Calculated properties

crystal & symmetry & case & measured & functional & remark & average volume per atom [Å³/atom] \\
\hline
W$_2$MoSi$_6$ & C222 & - & - & PBE & - & 14 \\
NbWO4 & I-4m2 & - & - & PBEsol & - & 11 \\
ordered Sn$_{0.25}$Ge$_{0.625}$Si$_{0.125}$ & I-42m & +1% biaxial strain in the (001) plane & - & GFN1-xTB (tight binding) & - & 26 \\
TiAlO3 & R3c & +3% uniaxial strain along [1-100] & - & SevenNet-l3i5 (machine-learned potential) & - & 10 \\
LaY$_3$O$_6$ & R3 & -1.2% biaxial strain in the (0001) plane & - & PET-OMat-S (machine-learned potential) & - & 15 \\
In$_3$Ga$_2$Al$_2$P$_7$ & R3m & - & - & LDA & - & 22 \\
fcc elemental silver & - & - & volume = 17.06 Å³/atom (diffraction) & PBEsol & - & 17 \\
InGa3O6 & R3 & +1% biaxial strain in the (0001) plane & - & PET-OMAD-S+D3(BJ) (machine-learned potential) & - & 10 \\
HfZr$_2$GeS$_8$ & Pmm2 & - & - & MACE-MPA-0 (machine-learned potential) & doubtful: it relaxed to a cell whose proportions differ from the given one's by over 8% & 24 \\
Be4TeO7 & F-43m & at 3 GPa & Be4TeO7 (F-43m) at ambient pressure: volume = 9.06 Å³/atom (diffraction) & PBEsol & - & 9 \\
MgO & F-43m & - & MgO (Fm-3m): volume = 9.34 Å³/atom (diffraction) & PBEsol+U & - & 12 \\
bcc titanium & - & - & volume = 17.68 Å³/atom (298 K, diffraction) & PBE & doubtful & 17 \\
MoRu & P-6m2 & -0.8% biaxial strain in the (0001) plane & - & PET-MAD-S 1.6 (machine-learned potential) & - & 14 \\
LaRu$_4$P$_{12}$ & Im-3 & -2.4% biaxial strain in the (111) plane & - & r2SCAN & - & 15 \\
Zn$_2$ZrTiO$_6$ & C2/m & +2% biaxial strain in the (001) plane & - & PBE & - & 13 \\
Pb$_2$HfTiO$_6$ & P4/mmm & at 9 GPa & - & r2SCAN & - & 13 \\
Nb$_3$W$_3$C$_2$N$_4$ & Cm & +0.75% biaxial strain in the (001) plane & - & PBE & - & 11 \\
LaTaO4 & P2/c & - & LaTaO4 (Cmc21): volume = 13.70 Å³/atom (diffraction) & PBEsol & - & 14 \\
MgPtAs$_2$ & R3m & - & - & PW91 & - & 25 \\
GeSiO4 & Cmmm & -1.2% uniaxial strain along [100] & - & r2SCAN & - & 8 \\
Li2BiAsF12 & P-1 & +1.6% biaxial strain in the (001) plane & - & SevenNet-l3i5 (machine-learned potential) & - & 14 \\
Be$_3$CdO$_4$ & Pm & -1.5% biaxial strain in the (001) plane & - & CHGNet 0.3.0 (machine-learned potential) & - & 10 \\
ordered Cd$_{0.25}$Zn$_{0.75}$S & P-43m & - & - & LDA & - & 20 \\
TaMoRe$_2$ & P2/m & - & - & PET-MAD-S 1.6 (machine-learned potential) & - & 16 \\